DFT results

- Al5N4P [Imm2, orthorhombic]: DFT (PBEsol) volume 12 Å³/atom
- BeCdSnSiP4 [I-4, tetragonal]: DFT (PBEsol) volume 20 Å³/atom
- YNi2Zn3 [P6/mmm, hexagonal]: r²SCAN+rVV10 volume 15 Å³/atom
- LaHg3Al [I4mm, tetragonal]: HSEsol volume 23 Å³/atom
- V3W5 [Im-3m]: optB86b-vdW volume 15 Å³/atom
- PbSn2Se2Te [P3m1]: DFT (PBEsol) volume 29 Å³/atom
- chalcopyrite CdGeP2, -2% biaxial strain in the (110) plane: HSE06 hybrid DFT volume 22 Å³/atom; vs expt.: unstrained CdGeP2 (I-42d): volume = 22.15 Å³/atom (diffraction)
- ZrTiPt2Si2 [P-4m2, tetragonal], -1.5% biaxial strain in the (001) plane: PET-OMAD-S (machine-learned potential) volume 17 Å³/atom
- SnTe [R-3m]: optB88-vdW volume 37 Å³/atom; vs expt.: SnTe (Fm-3m): volume = 31.45 Å³/atom (diffraction)
- TiSi4C5 [P3m1, trigonal]: SevenNet-0 (machine-learned potential) volume 11 Å³/atom
- NaSrAlH6 [F-43m, cubic]: PET-OMAD-S+D3(BJ) (machine-learned potential) volume 10 Å³/atom
- TiRe2Mo [Fm-3m, cubic]: BEEF-vdW volume 15 Å³/atom
- MgZrNi4 [F-43m, cubic]: PET-OMat-S (machine-learned potential) volume 13 Å³/atom
- ZrRhPdAu [Pmmm]: r2SCAN meta-GGA volume 16 Å³/atom
- KLiRbIrH6 [F-43m, cubic]: DFT (PBEsol) volume 14 Å³/atom
- AlB3PNAs2 [Cm, monoclinic]: r²SCAN+SOC volume 13 Å³/atom
- Zn2Si [Fm-3m, cubic], -2% biaxial strain in the (001) plane: r2SCAN meta-GGA volume 16 Å³/atom
- Cs2ZnCl3F2 [Amm2, orthorhombic]: MS-B86bl volume 31 Å³/atom
- In3AlP4 [Amm2, orthorhombic]: PET-OMat-S+D3(BJ) (machine-learned potential) volume 24 Å³/atom
- Mn2PtGe [P4/mmm, tetragonal], -2.4% uniaxial strain along [100]: DFT (PBEsol) volume 13 Å³/atom
- Ga3AlPAs3 [P3m1], -1% biaxial strain in the (0001) plane: DFT (PBEsol) volume 22 Å³/atom
- Ca3AlN3 [P4/mmm, tetragonal], +1% uniaxial strain along [001]: r2SCAN meta-GGA volume 16 Å³/atom
- FeIr3 [P4/mmm, tetragonal], +2.4% biaxial strain in the (110) plane: r2SCAN meta-GGA volume 14 Å³/atom
- HfTi2O6 [C2]: SevenNet-l3i5 (machine-learned potential) volume 13 Å³/atom
- α-V2O5, +3% biaxial strain in the (100) plane: DFT (PBEsol) volume 13 Å³/atom; vs expt.: unstrained V2O5 (Pmmn): volume = 12.91 Å³/atom (diffraction)
- BaZnSn [P63/mmc, hexagonal]: r2SCAN meta-GGA volume 32 Å³/atom; vs expt.: volume = 31.37 Å³/atom (diffraction)
- MgCd2HgS4 [Pm, monoclinic]: r2SCAN meta-GGA volume 25 Å³/atom
- Sr2PbO4-type Cd2SnO4, -2.4% biaxial strain in the (100) plane: r²SCAN+SOC volume 12 Å³/atom; vs expt.: unstrained Cd2SnO4 (Pbam): volume = 12.51 Å³/atom (diffraction)
- CsS [P-6m2]: DFT (PBEsol) volume 37 Å³/atom; vs expt.: CsS (Immm): volume = 43.97 Å³/atom (diffraction)
- RbNa4CuO2Se [P4/mmm, tetragonal]: r2SCAN meta-GGA volume 22 Å³/atom
- Ag5Sn [R32]: DFT (PBEsol) volume 18 Å³/atom
- LaZn4Si3 [P4/mmm, tetragonal]: optB88-vdW volume 18 Å³/atom